DFT results

We ran LDA on orthorhombic V₂WMoSi₈ (space group Cmm2, No. 35) and found that its heat of formation is -0.52 eV atom⁻¹.
When orthorhombic CrNb₂CN₂ (space group Imm2, No. 44) is calculated with r²SCAN, the net magnetization is 0.36 μ_B/atom.
When rhombohedral PtAuIn₂Ge₂ (space group R-3m, No. 166) (-0.8% uniaxial strain along [11-20]) is calculated with SevenNet-l3i5 (machine-learned potential), the volume is 22.2 A^3/atom.
We ran LDA on orthorhombic Al₄GeSiS₁₀ (space group Pmn2₁, No. 31) (+1.6% biaxial strain in the (001) plane) (remark: doubtful) and found that its m_h* (harmonic average over directions) is 2.039 m₀.
When La2Au4CdGe (space group R-3m) (+1.6% biaxial strain in the (10-10) plane) is calculated with PBEsol (remark: doubtful: the k-mesh, or the interpolation on it, may be too coarse), the density of states within about 0.2 eV of the Fermi energy is 0.468 states/eV per atom.
When an isolated sheet of TlGaSSe is calculated with HSEsol, the calculated E_g^dir is 1.099 eV.
When tetragonal Li₂CdGeSe₄ (space group I-42m, No. 121) is calculated with HSE03, the calculated bandgap is 2.06 eV. Experiment gives Li2CdGeSe4 (orthorhombic) a band gap of 2.5 eV.
We ran PET-MAD-S 1.6 (machine-learned potential) on rhombohedral InAlB₂N₄ (space group R3m, No. 160) and found that its volume is 9.3 A^3/atom.
We ran PET-OMAD-S (machine-learned potential) on tetragonal CaCu₂O₂ (space group I4₁/amd, No. 141) (+1.5% shear strain between [110] and [001]) and found that its strain energy E_s is 0.190 meV atom⁻¹ and its τ is 0.344 GPa.
We ran MACE-MPA-0 (machine-learned potential) on Li2InAs (space group P63/mmc) (at 2 GPa) and found that its volume is 20.9 A^3/atom.
We ran PBEsol on trigonal Ga₂PSb (space group P3m1, No. 156) (on the lattice of In2PSb) (remark: without LO-TO splitting) and found that its highest Γ-point phonon frequency is 261 cm⁻¹.
We ran r²SCAN on tetragonal LaPbAlTiO₆ (space group P4₂/mmc, No. 131) (-3% biaxial strain in the (001) plane) and found that its lattice parameter a is 5.282 Å, its cell length c is 7.999 Å, its density is 7.694 g/cc, its ⟨d_NN⟩ is 2.037 Å, its minimum first-shell distance around Ti is 1.896 Å and its maximum distance from Ti to its first-shell neighbors is 2.000 Å.
We ran PBE on Hf3Ni20B6 (space group Fm-3m) and found that its volume is 10.4 A^3/atom.
When TiNiSi4 (space group Amm2) (at 8 GPa) is calculated with PBE, the volume is 12.7 A^3/atom.
When hexagonal manganese telluride (space group P6₃/mmc, No. 194) (-1% biaxial strain in the (0001) plane) is calculated with WC, the net magnetization is 0.00 μ_B/atom.
When CuAlO2 (space group R-3m) is calculated with r²SCAN, the volume is 9.2 A^3/atom. Experiment gives it a volume of 10.04 Å³/atom (diffraction).
When tetragonal In₅GaAs₆ (space group P-4m2, No. 115) is calculated with r²SCAN (remark: without LO-TO splitting), the highest Γ-point phonon frequency is 248 cm⁻¹.
When anti-CdI2-type dititanium oxide (space group P-3m1, No. 164) is calculated with LDA, the volume is 11.6 A^3/atom.
We ran r²SCAN+D4 on monoclinic InGaP₂ (space group Cm, No. 8) (+1.5% uniaxial strain along [100]) and found that its m_h* (harmonic average over directions) is 0.225 m₀.
When rhombohedral LiAgH₂ (space group R-3m, No. 166) is calculated with PET-MAD-S 1.6 (machine-learned potential), the heat of formation is -0.02 eV atom⁻¹.
We ran PET-OMAD-S (machine-learned potential) on tetragonal Na₂LiInP₂ (space group P-4m2, No. 115) and found that its heat of formation is -0.48 eV atom⁻¹.
We ran PBE+D3(BJ) on monoclinic CaCdBr₄ (space group P2/m, No. 10) (+3% uniaxial strain along [001]) and found that its maximum distance from Ca to its first-shell neighbors is 2.928 Å and its avg. transverse strain ε_T is -0.885 %.
When an isolated sheet of HfZrS₄ (+1% biaxial strain in its plane) is calculated with LDA, the calculated E_g^dir is 1.114 eV.
When cubic Gd₃Ni₆Pb₂ (space group Im-3m, No. 229) is calculated with PBE+U, the net magnetization is 2.01 μ_B/atom.
We ran rVV10 on hexagonal HfRu₃AlN₃ (space group P-6m2, No. 187) and found that its heat of formation is -0.21 eV atom⁻¹.
When tetragonal titanium dioxide (space group P4₂/nmc, No. 137) is calculated with PBEsol (remark: doubtful), the m_h* (harmonic average over directions) is 1.139 m₀. Measurements on TiO2 (anatase, I41/amd) find a hole mass of 0.8 m_e (298 K).
We ran PBEsol on tetragonal Li₂Ge₅ (space group P4/mbm, No. 127) (remark: doubtful: the k-mesh, or the interpolation on it, may be too coarse) and found that its density of states within about 0.4 eV of the Fermi energy is 0.282 states/eV per atom.
When monoclinic Al₈Te₂Se₃S₃ (space group Cm, No. 8) (-2.25% biaxial strain in the (100) plane) is calculated with PET-OMAD-S+D3(BJ) (machine-learned potential), the volume is 22.9 A^3/atom.
We ran PET-MAD-S 1.6 (machine-learned potential) on rhombohedral TaSiGe₂ (space group R3m, No. 160) and found that its volume is 22.9 A^3/atom.
We ran PBE on rhombohedral Bi₂FeAlO₆ (space group R3, No. 146) (+0.75% biaxial strain in the (0001) plane) (remark: doubtful) and found that its m_h* (harmonic average over directions) is 5.518 m₀.
When trigonal In₄Al₂P₃Sb₃ (space group P3m1, No. 156) (+2.25% uniaxial strain along [0001]) is calculated with PBE0, the calculated bandgap is 0.73 eV.
We ran LDA on orthorhombic HfTiSi₂ (space group Cmmm, No. 65) (remark: doubtful) and found that its ⟨v_F⟩ is 4.172 10⁵ m/s.